formula  space group  system  measured  theory  remark  result
Cu2Mg  No. 227  -  volume = 14.42 Å³/atom (diffraction)  PBE  -  atomic volume 14.6 A^3/atom
AuAg3Sn4  Pmma  -  -  vdW-DF-cx  -  atomic volume 23.2 A^3/atom
scandium tantalate (ScTaO4)  No. 30  under uniaxial strain of +0.8% in the [001] direction  -  PBEsol  -  strain energy per atom 0.383 meV atom⁻¹; uniaxial tensile stress (negative in compression) 1.377 GPa
Cu2NI  I-4m2  -  -  PET-MAD-S 1.6 (machine-learned potential)  -  K0 74 GPa
Cd3ZnS4  No. 1  -  -  r2SCAN  -  lattice constant a 4.060 Å; b-axis length 7.065 Å; lattice parameter c 7.799 Å; density ρ 4.613 g cm⁻³; mean nearest-neighbor separation 2.441 Å
aluminum diboride (AlB2)  No. 191  biaxially strained by +1.5% in the (10-10) plane  -  rSCAN  -  N(E) within ~0.2 eV of EF 0.120 states/eV per atom; strain energy per atom 5.445 meV atom⁻¹; mean in-plane stress σ∥ (positive = tensile) 6.829 GPa
L12 Co3Ti  No. 221  -  -  PBE  -  N(E) within ~0.2 eV of EF 1.118 states/eV per atom; average vF 2.433 10⁵ m/s; near-EF spin polarization -75.21 %; largest on-site spin moment 1.098 μ_B
NiPtFeMn  No. 47  under +2.25% shear between [100] and [010]  -  SCAN  -  calculated band gap Eg 0.00 eV
PbLi  No. 227  -  -  optB86b-vdW  without LO-TO splitting  highest phonon wavenumber at q = 0 (without LO–TO splitting) 213 cm-1
GaBP2  No. 160  biaxially strained by -1.5% in the (0001) plane  -  PET-OMat-S+D3(BJ) (machine-learned potential)  -  lowest ω_opt(Γ) (< 0 if imaginary) 126.6 cm-1
Co4ScLiSe8  No. 216  -  -  r2SCAN  -  formation energy from the elements -0.65 eV atom⁻¹
lead titanate (PbTiO3)  No. 99  biaxially strained by +2.4% in the (001) plane  -  LDA  -  strain energy per atom 10.90 meV atom⁻¹; mean in-plane stress σ∥ (positive = tensile) 6.326 GPa
Ge2SbGaTe5  No. 156  biaxially strained by +1% in the (0001) plane  -  rev-vdW-DF2  -  lattice constant a 4.237 Å; lattice parameter c 16.57 Å; density ρ 6.282 g cm⁻³; mean nearest-neighbor separation 2.938 Å; smallest first-neighbour distance of antimony 3.010 Å; d_max from Sb to its first coordination shell 3.196 Å
Ca4SeTe3  No. 115  -  -  MACE-MPA-0 (machine-learned potential)  without LO-TO splitting  highest phonon wavenumber at q = 0 (without LO–TO splitting) 210 cm-1
Na2LiTe3  Cmcm  -  -  PBEsol+D3(BJ)  -  N(E) within ~0.4 eV of EF 0.331 states/eV per atom
HfGeSi2O8  No. 5  -  -  MACE-MPA-0+D3(BJ) (machine-learned potential)  -  VRH shear modulus G 19.43 GPa; polycrystalline Young's modulus (Hill) 41.80 GPa; Hill-averaged Poisson ratio 0.075; longitudinal acoustic velocity (polycrystalline average) 3.351 km/s; shear sound speed (polycrystalline) 2.271 km/s; elastic Debye temperature θD 292.8 K